compound  space group  case  measured  functional  remark  computed bandgap [eV]
HfSn$_2$PtS$_8$  C2/m  -1.5% (100) biaxial strain  -  HSE06 hybrid DFT  -  1.59
Bi$_7$SbO$_{12}$  P1  -  -  GGA-PBEsol  -  2.16
full-Heusler MnCo$_2$Si  -  -1% (001) biaxial strain  unstrained MnCo2Si (full-Heusler, Fm-3m): band gap = 0 eV (metallic, no gap)  HSE06 hybrid DFT  -  0.00
MgZn2O3  I-4m2  -  MgZn2O3 (alloy, P63mc): band gap = 3.99 eV (film, optical transmission)  M06-SX  -  3.46
Hf4S5Te3  Pm  +1.6% uniaxial strain along [100]  -  DFT-LDA  -  0.00
CsKBr$_2$  R$\bar{3}$m  under 3 GPa pressure  -  HSE06 hybrid DFT  -  5.84
NbGa$_3$  I4/mmm  ε_[001] = +0.8%, uniaxial  -  DFT-LDA  -  0.00
ZnO  F$\bar{4}$3m  +1.6% (110) biaxial strain  unstrained ZnO (zinc blende, F-43m): band gap = 3.27 eV  vdW-DF2  -  0.53
PtPd  Pmmn  -  -  HSEsol  -  0.00
ScNaSe$_2$  R3m  -  -  B3LYP  -  2.78
InAlP$_2$  P3m1  uniaxially strained by -2.25% along [0001], zero transverse strain  In0.5Al0.5P (zincblende random alloy, F-43m): smallest direct gap = 2.6 eV (film, low-temperature optical absorption)  HSE06 hybrid DFT  -  2.28
MgIr$_2$In  P4/mmm  -  -  HISS+SOC  -  0.00
ScNb$_2$Pt$_6$Ni$_3$  C2/m  -  -  HSE06 hybrid DFT  -  0.00
Ta$_3$GeC  Cmcm  -  -  GGA-PBEsol  -  0.00
Na$_2$LaBiTeS$_3$  Pm  -  -  GW (G₀W₀@r2SCAN)  -  2.77
K$_3$LuBr$_6$  C2/m  in the K$_3$LaBr$_6$ lattice  -  GGA-PBEsol  doubtful: two programs disagree under PBEsol  4.12
B$_2$Al$_4$P$_5$As  P3m1  (0001) biaxial strain, ε$_∥$ = +1.5%, ε$_⊥$ = 0  -  AM05  -  0.58
IrCu$_3$  P$\bar{6}$m2  -  -  HSE06 hybrid DFT  -  0.00
In$_3$Al$_3$P$_5$Sb  P3m1  -  -  HSE06 hybrid DFT  -  0.24
HfTi2NbN4  Pmm2  on the lattice of HfZr2NbN4  -  HSE06 hybrid DFT  -  0.00
Mg$_2$Al$_3$InO$_8$  Cm  -  -  DFT-LDA  -  3.46
LaPdZnGe$_2$  I$\bar{4}$m2  (110) biaxial strain, ε$_∥$ = +2%, ε$_⊥$ = 0  -  BEEF-vdW  -  0.00
Ba2N2F  C2/c  -1% biaxial strain in the (001) plane  -  r2SCAN meta-GGA  -  0.00
MoRu$_4$Co  R3  +0.8% (0001) biaxial strain  -  HSE06 hybrid DFT  -  0.00
ScTlGeBr6  P312  on the lattice of ScTlGeCl6  -  GLLB-SC  -  3.50
Pb$_5$S$_4$Te  R$\bar{3}$m  +2% (11$\bar{2}$0) biaxial strain  -  HSE06 hybrid DFT  -  0.80
In$_3$GaP$_3$As  Amm2  -  -  HSE06 hybrid DFT  -  1.20
TiCu$_2$  Fd$\bar{3}$m  -  -  HSE06 hybrid DFT  -  0.00
Mg2SiO4  Cmc21  at 20 GPa  Mg2SiO4 (forsterite, olivine, Pnma) at ambient pressure: band gap = 8.8 eV (approximate)  HSE06 hybrid DFT  -  7.81
TaW$_3$Ru$_2$  Cmmm  in the TaW$_3$Ag$_2$ lattice  -  HSE06 hybrid DFT  -  0.00
RbAsS2  #9  biaxially strained by +1% in the (010) plane  -  M06-SX  -  3.07
InGa$_2$P$_3$  I$\bar{4}$m2  -  -  AM05  -  1.17